Calculated properties

| Crystal | Symmetry | System | Functional | Volume [A^3/atom] | lab value |
|---|---|---|---|---|---|
| Ca2FeNbO6 | P4/mmm | - | DFT (PBEsol) | 11.6 | - |
| In3BAs4 | Pm | +1.5% uniaxial strain along [010] | DFT-LDA | 23.7 | - |
| orthorhombic Mo2Ta | Fmmm | under biaxial strain of -0.75% in the (001) plane | MACE-MPA-0 (machine-learned potential) | 16.4 | - |
| rhombohedral Tl3AsSe3 | R3m | - | DFT-LDA | 26.3 | volume 28.50 Å³/atom (diffraction) |
| hexagonal ordered W0.5Mo0.5O2 | P-6m2 | under biaxial strain of -3% in the (0001) plane | PET-OMat-S+D3(BJ) (machine-learned potential) | 11.1 | - |
| cubic BiAgK2I6 | Fm-3m | at p = 2 GPa | DFT (PBE) | 41.1 | - |
| cubic ZrHfSr2O6 | Fm-3m | - | PET-OMAD-S+D3(BJ) (machine-learned potential) | 13.7 | - |
| Al3NbO7 | Cmmm | - | DFT (PBE) | 10.7 | - |
| CoCu5 | P-3m1 | - | EAM (force field) | 11.7 | - |
| rhombohedral AlGa5As6 | R3 | under biaxial strain of +2.4% in the (0001) plane | DFT (r2SCAN) | 23.7 | - |
| Ni2CuSn | Amm2 | at 1.5 GPa | DFT (r2SCAN) | 12.8 | Ni2CuSn (Fm-3m) at ambient pressure: volume 13.05 Å³/atom (diffraction) |
| rhombohedral ordered InTe0.5S0.5 | R-3m | - | DFT (PBE) | 27.4 | - |
| Heusler SnFe2Ti | Fm-3m | - | DFT (PBE) | 13.7 | volume 14.01 Å³/atom (diffraction) |
| orthorhombic GaScYN3 | Imm2 | at p = 10 GPa | DFT (PBEsol) | 11.2 | - |
| hexagonal Ga2Al2Cu7 | P-6m2 | +3% uniaxial strain parallel to [1-100] | DFT (PBE) | 13.9 | - |
| orthorhombic GaInPAs | Pmm2 | - | DFT (r2SCAN) | 24.2 | - |
| body-centered cubic La | - | - | LAK | 43.1 | La (Fm-3m): volume 37.03 Å³/atom (diffraction) |
| rhombohedral NbTiCN | R3m | - | DFT (PBE) | 10.5 | - |
| trigonal AlPO4 | P3121 | at p = 15 GPa | DFT (PBE) | 10.4 | AlPO4 (P-43n) at ambient pressure: volume 20.21 Å³/atom (20 K, diffraction) |
| Ni4SbB3O10 | Cm | - | PBE+U | 10.4 | - |
| rhombohedral SnAl2BaO6 | R32 | - | DFT (PBE) | 11.5 | - |
| tetragonal MoReO6 | P4/nmm | - | DFT (r2SCAN) | 13.5 | - |
| orthorhombic ordered Zr0.5Ti0.5Si2 | Pmmn | - | DFT (r2SCAN) | 15.5 | - |
| trigonal GaIn3P2As2 | P3m1 | - | DFT (PBE) | 27.1 | - |
| PdIn | Pm-3m | at 6 GPa | DFT (PBE) | 17.3 | - |
| rhombohedral Cd3PbS4 | R3m | - | PET-OMAD-S (machine-learned potential) | 26.9 | - |
| trigonal CrHfSb2 | P-3m1 | - | PET-OMat-S (machine-learned potential) | 22.8 | - |
| trigonal Bi2SbS3 | P-3m1 | at p = 1 GPa | DFT (PBE) | 24.7 | - |
| monoclinic Mn2Na7CsO6 | C2/m | - | PBE+U | 17.5 | - |
| rock-salt GaN | Fm-3m | - | WC | 9.6 | GaN (P63mc): volume 11.52 Å³/atom (diffraction) |
| rhombohedral WHf4C5 | R-3m | under biaxial strain of -0.5% in the (0001) plane | DFT (PBEsol) | 11.7 | - |
| rock-salt AlN | - | - | SCAN | 8.2 | AlN (P63mc): volume 10.43 Å³/atom (diffraction) |